Simulation summary

GaCrSnO6 (P4_2nm, #102) by r2SCAN+U -> magnetic moment per atom 0.11 Bohr magnetons per atom
Rh2IrZn (Cm) by r2SCAN -> imaginary dielectric function ε_2 (interband only) at 0.5 eV 133, imaginary dielectric function ε_2 (interband only) at 0.75 eV 91, imaginary dielectric function ε_2 (interband only) at 1 eV 71, imaginary dielectric function ε_2 (interband only) at 1.25 eV 58, imaginary dielectric function ε_2 (interband only) at 1.5 eV 48, imaginary dielectric function ε_2 (interband only) at 2 eV 28
CuSe2O5 (C2/c, #15) by r2SCAN+rVV10 -> largest sphere-integrated spin magnetic moment 0.64 Bohr magnetons, energy of the lowest competing magnetic order relative to the lowest altermagnetic order -2.0 meV per magnetic atom; vs observed: ordered moment = 0.52 μB (for Cu, at 6 K, by neutron diffraction, on a single crystal)
K2InVF6 (P-1, #2) by r2SCAN+U -> atomic volume 17.2 Å^3/atom
PbHgMnCl6 (P-31c) by HSE06 -> size of the largest magnetic moment inside any manganese atomic sphere 4.50 Bohr magnetons
Fr2TlCuBr6 (Fm-3m, #225) by r2SCAN+rVV10 -> L* 26, colour parameter a* 29, b* value -9, chroma (C*_ab) 30
K4MgF5 (I4/m) by r2SCAN -> formation energy from the elements -2.91 eV atom⁻¹
La4Al2S (C2/m, #12) by r2SCAN -> Drude plasma energy ħΩ_p 2.25 eV, rms electron group velocity at E_F 2.83 ×10⁵ m/s, ρλ 29.2 ×10⁻¹⁶ Ω m², minimum plasma frequency 1.95 eV, plasma frequency along the direction where it is highest 2.47 eV, resistivity scaling figure of merit ρλ for the best axis 24.0 ×10⁻¹⁶ Ω m²
KNaS2 (P-62m) by r2SCAN+rVV10 -> atomic volume 26.1 Å^3/atom
NaCdPO4 (Pnma, #62) by r2SCAN -> P–O nearest-neighbor distance 1.53 Å, Cd–O nearest-neighbor distance 2.23 Å, Na–O nearest-neighbor distance 2.33 Å
MgCrSi2O6 (C2/c, #15) by HSE06 -> size of the largest magnetic moment inside any chromium atomic sphere 3.17 Bohr magnetons
Li2ZnSn (Fm-3m, #225), 119Sn Mössbauer parameters by r2SCAN -> tin isomer shift referenced to SnO2 or CaSnO3 2.14 mm/s, Sn quadrupole splitting 0.00 mm/s
URuGa5 (P4/mmm, #123) by r2SCAN -> U 6d partial density of states at the Fermi level per eV per U atom 0.32, U 5f partial density of states at the Fermi level per eV per U atom 1.73, Ru 4d partial density of states at the Fermi level per eV per Ru atom 0.56, Ga 4s partial density of states at the Fermi level per eV per Ga atom 0.019, Ga 4p partial density of states at the Fermi level per eV per Ga atom 0.20
BiMnO(PO4) (P-1, #2) by r2SCAN+U -> mean atomic spin moment of manganese including its induced spin density 5 Bohr magnetons
NaAm5Se8 (I-4, #82) by r2SCAN+rVV10 -> Am 6d partial density of states at the Fermi level per eV per Am atom 0.16, Am 5f partial density of states at the Fermi level per eV per Am atom 1.86, Se 4p partial density of states at the Fermi level per eV per Se atom 0.33
Y2Mg (Cmcm, #63) by r2SCAN -> formation energy from the elements -0.07 eV atom⁻¹
ZnNiGeO4 (Cmcm, #63) by r2SCAN+U -> abs(C_Q) for Ni 10.5 MHz, frequency of the uppermost Ni NQR line 5.27 MHz, electric field gradient V_zz at Ge 4.59 ×10²¹ V/m², EFG asymmetry parameter η at the Ge site 0.04, abs(C_Q) for Ge 21.8 MHz, frequency of the uppermost Ge NQR line 3.62 MHz
V5Cr (Cmmm, #65) by r2SCAN -> V 3d orbital occupancy per atom 4.0, vanadium 3d band centre (filled states only, Fermi level at zero) -1.46 eV, Cr 3d orbital occupancy per atom 5.3, chromium 3d band centre (filled states only, Fermi level at zero) -1.59 eV
VRuPd (Cmc2_1, #36) by r2SCAN -> mean atoms-in-molecules (AIM) charge on V 1.16 e, mean atoms-in-molecules (AIM) charge on Ru -0.74 e, mean atoms-in-molecules (AIM) charge on Pd -0.43 e
Ca2Pd2ZnAl (Ibam, #72) by r2SCAN (remark: metallic, and in good metals electrons carry most of the heat) -> B/G 2.76, P-wave velocity V_P 4.09 km/s, S-wave velocity V_S 2.02 km/s, mean sound speed 2.27 km/s, Debye temperature (Θ_D) 244 K, minimum lattice thermal conductivity 0.59 W/m-K
AgPS2 (C2/c, #15) by r2SCAN -> shear modulus μ 10.9 GPa, Young's modulus 28.1 GPa, Poisson ratio 0.30, theoretical density 3.78 g cm⁻³, bulk modulus 19.5 GPa, universal anisotropy index A^U 4.0
Na2PbGeBr6 (R3, #146) by r2SCAN shifted to the HSE06 gap + SOC -> n_∞ 2.15, electronic part of the relative permittivity (ε_el) 4.64, 589 nm refractive index 2.34, Δn(λ → ∞) 0.010, birefringence at 589 nm 0.007, direct optical absorption onset E_onset at 1 μm⁻¹ 2.41 eV
hexagonal RbMnCl3 (P63/mmc) by r2SCAN+U+rVV10 -> m_h* (ab plane) 4.3 m_e, hole effective mass along c 32 m_e
RbBiPo2 (R-3m) by r2SCAN+rVV10 -> electron effective mass 0.10 m_e